Calculated properties

- tetragonal NbP in I4_1md, no. 109, +1.6% biaxial strain in the (001) plane: PBE calculated energy gap 0.00 eV; vs experimental value: unstrained NbP (I41md): band gap = 0 eV (a metal, no gap)
- monoclinic Al2InSc3N6 in Cm, no. 8, +1.5% biaxial strain in the (001) plane: PBEsol volume per atom 10.7 Å3/atom
- hexagonal Ru2Ba3KO9 in P6_3/mmc, no. 194: MACE-MPA-0 (machine-learned potential) frequency of the lowest Γ-point optical mode (negative values denote imaginary frequencies) -40.13 cm-1
- monoclinic SnZn2GeN4 in Pc, no. 7: GLLB-SC harmonic average of the effective mass of holes over crystal directions 0.351 mₑ
- rhombohedral RuLaBa2O6 in R-3, no. 148, at 2.5 GPa: PBEsol largest local magnetic moment (spin contribution) 1.879 Bohr magnetons; vs experimental value: RuLaBa2O6 (P-1) at ambient pressure: ordered moment = 1.96 μB (powder, for Ru, neutron diffraction)
- cubic InNa3F6 in Fm-3m, no. 225: HSE06@PBE calculated direct gap Eg,dir 6.998 eV
- tetragonal MoHfO5 in I4mm, no. 107: LDA (remark: doubtful: it includes the strain energy of another functional's geometry) formation energy per atom -2.72 eV per atom
- monoclinic Sc3Y2N5 in C2/m, no. 12, +0.75% biaxial strain in the (001) plane: PBE volume per atom 12.9 Å3/atom